Within DFT-PBE, Na4MgTe2Cl2 (I4/mmm) is found to have a length of lattice vector a of 5.891 Å, a lattice constant c of 13.70 Å, a calculated density of 3.091 g/cm³, a mean nearest-neighbour (NN) spacing of 2.796 Å and a shortest interatomic distance of 2.595 Å. Within MACE-MPA-0+D3(BJ) (machine-learned potential), cubic strontium stannate is found to have a Hill-averaged shear modulus GH of 89.07 GPa, a VRH Young's modulus of 222.5 GPa, an elastic modulus C11 of 292.8 GPa, an elastic modulus C12 of 75.18 GPa, an elastic modulus C44 of 77.90 GPa and a ν_VRH of 0.249. A (010) slab of ordered NiGe0.5Si0.5 (Pmc21) (17.2 Å thin film) was studied in DFT-PBE, where its mean nearest-neighbour (NN) spacing equals 2.311 Å, its slab thickness between the outermost nuclei equals 15.83 Å and its shortest interatomic distance equals 2.231 Å. An isolated sheet of SnBiSbTe4 (R3m) (1-layer) was studied in rev-vdW-DF2, where its mean nearest-neighbour (NN) spacing equals 3.090 Å, its height difference Δz between the highest and lowest atoms equals 11.22 Å and its length of lattice vector a equals 4.381 Å. hexagonal molybdenum disilicide was studied in DFT-PBEsol, where its length of lattice vector a equals 4.575 Å, its lattice constant c equals 6.567 Å, its calculated density equals 6.367 g/cm³, its mean nearest-neighbour (NN) spacing equals 2.551 Å and its shortest interatomic distance equals 2.546 Å. In the lab, it shows a = 4.59, c = 6.55 Å (β, hexagonal) and a density of 6.29 g/cm³ (C40, hexagonal, X-ray). Within PBE+D3(BJ), an isolated sheet of W4S3O5 (Cm) (2-layer slab) (remark: doubtful) is found to have an electron affinity of 3.8 eV. A (100) slab of rutile stannic oxide (9.7 Å thin film) was studied in DFT-PBE, where its electron affinity equals 6.5 eV. Experimentally, SnO2 (P42/mnm) has an electron affinity of 4.3 eV. Within DFT (LDA), an isolated sheet of ordered InSe0.5S0.5 (R3m) (1-layer) is found to have a calculated electronic band gap of 1.5 eV. A neutral Fe vacancy defect in rhombohedral BFO (30 atoms per supercell) was studied in DFT-PBE, where its net spin magnetic moment per cell equals 0.000 μ_B and its maximum site-projected spin moment equals 3.548 μ_B. Within vdW-DF-cx, zinc-blende SnC (F-43m) is found to have a bulk modulus K of 115 GPa. Within HSE06@PBE, a (010) slab of BaNCSCl (P21/m) (9.1 Å thin film) is found to have an electron affinity of 1.2 eV. Within DFT-PBE, neutral antisite S on the N sublattice in In2NS (R-3m) (28 atoms per supercell) is found to have an electronic density of states near the Fermi level (within about 0.4 eV) of 0.259 states/eV per atom. Within DFT-r2SCAN, gallium antimonide is found to have a Hill-averaged shear modulus GH of 35.02 GPa, a VRH Young's modulus of 86.55 GPa, an elastic modulus C11 of 88.24 GPa, an elastic modulus C12 of 37.76 GPa, an elastic modulus C44 of 43.61 GPa and a ν_VRH of 0.236. Measurements on it find a shear modulus of 35.4 GPa (zincblende, isotropic polycrystal average), a Young's modulus of 76 GPa (sphalerite), a C11 of 88.5 GPa (ZnS type, single crystal, adiabatic), a C12 of 40.3 GPa (at 298 K, from ultrasonic wave velocities), a C44 of 43.3 GPa (zincblende, single crystal) and a Poisson's ratio of 0.31 (zincblende). A neutral native Ga interstitial in lacunar spinel GaNb4Se8 (26 atoms per supercell) was studied in DFT (LDA), where its electronic density of states near the Fermi level (within about 0.4 eV) equals 0.417 states/eV per atom. Within PET-OMAD-S+D3(BJ) (machine-learned potential), PbZrS3 (Pnma) is found to have a volume per atom of 21 Å³/atom. In experiments on it, the volume is 23.63 Å³/atom (diffraction). Within MACE-MPA-0+D3(BJ) (machine-learned potential), Sn substituting for Al in In2GaAlO6 (P-6m2) (1 in 4) is found to have a substitution energy of 4.1 eV. Within DFT-PBE, a (001) slab of RuPtGeSi (P21) (14.7 Å thin film) is found to have a work function φ of 4.4 eV. Within MACE-MPA-0 (machine-learned potential), Ag3Au5Zn8 (Pm-3m) is found to have a Hill-averaged shear modulus GH of 17.26 GPa, a VRH Young's modulus of 49.11 GPa, an elastic modulus C11 of 109.6 GPa, an elastic modulus C12 of 103.6 GPa, an elastic modulus C44 of 44.26 GPa and a highest Gamma-point phonon wavenumber of the calculated cell of 158.0 cm⁻¹. K2PbPCl (Cmmm) was studied in DFT-PBE (remark: doubtful: the k-mesh, or the interpolation on it, may be too coarse), where its volume per atom equals 35 Å³/atom. A (010) slab of monoclinic sodium hydroxide (8.4 Å thin film) was studied in PBE+D3(BJ), where its electron affinity equals 1.5 eV. Within rev-vdW-DF2, an isolated sheet of AgCrP2Se6 (C2) (1-layer) is found to have an electron band mass of 0.51 m0. Within DFT-PBE, KBiO3 (R-3) (remark: doubtful) is found to have a direction-averaged hole mass mh (harmonic mean) of 4.610 m0. Within PBE+D3(BJ), a neutral Se vacancy defect (site 3 of 4) in TaW3Se8 (Pmm2) (relative to the pure elements, supercell of 24 atoms) is found to have a defect formation enthalpy ΔHf of 3.4 eV. Within DFT-r2SCAN, a (11-20) slab of hcp rhenium (P63/mmc) (8.3 Å thin film) is found to have a work function φ of 4.5 eV. In experiments on the (11-20) surface of Re (P63/mmc), the work function is 5.08 eV (single crystal, (11-20) face, clean surface, field emission).